Compound	Space group	Case	measured	Method	Volume [Å³/atom]
S3I	C2/m	-	-	r2SCAN+D4	32.4
CsTc₃Te₃	Immm	-	-	r2SCAN+rVV10	29.2
Cu₂SiS₃	Cmc2₁	-	-	r2SCAN+rVV10	17.2
Li₂OsNbO₆	R3̄	-	-	r²SCAN	10.9
Cs₂PoF₆	C2/m	-	-	HSE06	23.0
Ti6SnBi	Pm-3	no spin	-	PBE	18.4
AlPaO4	I41/amd	-	-	r²SCAN	12.8
orthorhombic NaClO4	Cmcm	-	volume = 13.58 Å³/atom (diffraction)	optB86b-vdW	13.4